Computed values

We ran GFN1-xTB (tight binding) on Sn7Ge3Si2 (P3m1) and found that its volume is 29.1 A^3/atom.

When Nb2VN3 (Immm) (at p = 3 GPa) is calculated with PET-OMat-S (machine-learned potential), the volume is 10.3 A^3/atom.

We ran MACE-MPA-0 (machine-learned potential) on vacancy-ordered double perovskite Rb2SnBr6 and found that its volume is 37.4 A^3/atom.

When MoSeTe (P-3m1) (-2.4% biaxial strain in the (0001) plane) is calculated with LDA, the volume is 20.7 A^3/atom.

We ran GGA-PBE on Si2GeC (P-4m2) (+1.6% axial strain in the [110] direction) and found that its volume is 15.5 A^3/atom.

When Ta3VO10 (Amm2) (+1.5% biaxial strain in the (100) plane) is calculated with PET-MAD-S 1.6 (machine-learned potential), the volume is 16.7 A^3/atom.

As measured, Ru (P63/mmc) has a volume of 13.57 Å³/atom (diffraction). When hcp Ru is calculated with PW91, the volume is 13.8 A^3/atom.

We ran MACE-MPA-0+D3(BJ) (machine-learned potential) on delafossite YCuO2 (R-3m) (at p = 1.5 GPa) and found that its volume is 15.4 A^3/atom.

When CdSnO2 (P4mm) is calculated with vdW-DF2, the volume is 20.7 A^3/atom.

When PtAg3 (Pm-3m) (+2.25% (001) biaxial strain) is calculated with EAM (force field), the volume is 16.2 A^3/atom.

We ran PET-OMat-S (machine-learned potential) on K4ZnCSe (R3m) and found that its volume is 32.4 A^3/atom.

We ran LDA on LiBe2Ge2 (P4/nmm) and found that its volume is 13.8 A^3/atom.

We ran GGA-PBEsol on Ni4SiGe3 (Pm) and found that its volume is 12.8 A^3/atom.

When Zr2Al (I4/mcm) (+0.5% biaxial strain in the (001) plane) is calculated with GGA-PBEsol, the volume is 20.4 A^3/atom.

We ran GGA-PBEsol on YScN2 (C2/m) and found that its volume is 12.8 A^3/atom.

When Ta3VC4 (C2/m) (C2/m-type ordering) is calculated with GGA-PBEsol, the volume is 10.5 A^3/atom.

We ran GFN1-xTB (tight binding) on ordered W0.5Mo0.5S2 (P-6m2) (+3% axial strain in the [11-20] direction) (remark: doubtful: it relaxed to a cell whose proportions differ from the given one's by over 8%) and found that its volume is 17.6 A^3/atom.

When TiGe3C4 (P3m1) is calculated with PET-OMat-S (machine-learned potential), the volume is 12.5 A^3/atom.

We ran GGA-PBE on LaTiPt2 (Fm-3m) (remark: not the ground state) and found that its volume is 20.6 A^3/atom.

We ran rVV10 on Hg3S2Te (C2) (+1.2% (100) biaxial strain) and found that its volume is 28.4 A^3/atom.

When Zn4SiGe3N8 (P1) (+1.2% uniaxial strain along [010]) is calculated with r²SCAN, the volume is 11.7 A^3/atom.

When Pb2InTaO6 (I4/m) is calculated with MACE-MPA-0 (machine-learned potential), the volume is 14.2 A^3/atom.

In the lab, unstrained Si3N4 (P63/m) shows a volume of 10.42 Å³/atom (diffraction). When β-Si3N4 (P63/m) (-1% axial strain in the [1-100] direction) is calculated with GFN1-xTB (tight binding), the volume is 11.3 A^3/atom.

When SrZnAsF (P4/nmm) is calculated with SevenNet-0+D3(BJ) (machine-learned potential), the volume is 18.8 A^3/atom.